DFT results

Formula	Symmetry	System	expt.	Method	Remark	Volume [Å³/atom]
Al4CO4	Cmc21, orthorhombic	-	volume 12.46 Å³/atom (diffraction)	r2SCAN+D3(BJ)-ATM	-	12
CaCd2Sb2	P-3m1	-	volume 28.44 Å³/atom (diffraction)	PET-OMAD-S (machine-learned potential)	-	28
TiWIrAl3	Amm2, orthorhombic	-	-	GGA-PBEsol	-	15
ordered Hf0.5Ti0.5PdCuAl	P-4m2, tetragonal	-	-	SCAN	-	15
AlB2-type CaSi2	-	-	CaSi2 (P-3m1): volume 22.25 Å³/atom (diffraction)	r2SCAN-L	-	20
Li2NaNbSe4	I-42m, tetragonal	-	-	SevenNet-0 (machine-learned potential)	-	24
Pd4S3O	I-42m	-	-	PET-OMAD-S (machine-learned potential)	-	17
Ca4AsSbO	I4mm, tetragonal	+1.6% biaxial strain parallel to (100)	-	GGA-PBEsol	-	24
Zn2SnSiN4	I-4	-1% biaxial strain in the (001) plane	-	r2SCAN+D3(BJ)	-	12
W8NbMo	P-1, triclinic	-	-	HSE12s+SOC	-	16
AlB2-type MgB2	-	-	volume 9.68 Å³/atom (diffraction)	DFT-LDA	-	9
SrZrV2O8	P-3m1, trigonal	-	-	GGA-PBEsol	-	16
Sc2Zr2Cu	I4/mmm	-	-	rev-vdW-DF2	-	20
Ba2CdH6	Fm-3m, cubic	-	-	PBEsol+D3(BJ)	-	14
NaHS	I4/m, tetragonal	-	-	GGA-PBEsol	-	17
TaAu	P4/nmm	-	-	MACE-MPA-0 (machine-learned potential)	-	18
Nb3VCN2	Immm, orthorhombic	-	-	r²SCAN	-	12
wurtzite GaAs	P63mc, hexagonal	+3% biaxial strain parallel to (11-20)	unstrained GaAs (F-43m): volume 22.59 Å³/atom (diffraction)	GGA-PBEsol	-	24
ordered Sr0.5Ca0.5WO4	I-4, tetragonal	-	-	SCAN+rVV10	-	14
Pt4AgTi4Cu	Pmm2, orthorhombic	-	-	MACE-MPA-0 (machine-learned potential)	-	16
ordered BeHgS0.5Te1.5	Pmm2, orthorhombic	-1% biaxial strain parallel to (001)	-	PET-OMAD-S+D3(BJ) (machine-learned potential)	-	24
HfIr2Si2	I4/mmm, tetragonal	-	-	MACE-MPA-0 (machine-learned potential)	-	15
Pt3Si	Pm-3m, cubic	-	-	r²SCAN	-	15
Mg4GeSe5	I4/m, tetragonal	+1.5% biaxial strain parallel to (001)	-	TPSS	-	22
wolframite-type InVO4	-	-	InVO4 (Cmcm): volume 13.53 Å³/atom (diffraction)	DFT-LDA	-	11
4Hb-TaS2	P63/mmc	-2.25% biaxial strain in the (11-20) plane	unstrained TaS2 (Fmm2): volume 35.06 Å³/atom (diffraction)	rVV10	-	19
Hg2ZnSSe2	P3m1, trigonal	-	-	r2SCAN+SOC	-	26
Zr3Co6Al2In	Immm, orthorhombic	-	-	HSE	doubtful	16
rock salt TlBr	Fm-3m, cubic	-	TlBr (Pm-3m): volume 31.52 Å³/atom (diffraction)	PET-MAD-S 1.6 (machine-learned potential)	-	37
In4Al3N6As	R3m, rhombohedral	-	-	GGA-PBEsol	-	15
LaAuO2	R-3m	-	-	revPBE0	-	20
Bi2O2Te	I4/mmm, tetragonal	-	-	MACE-MPA-0 (machine-learned potential)	-	21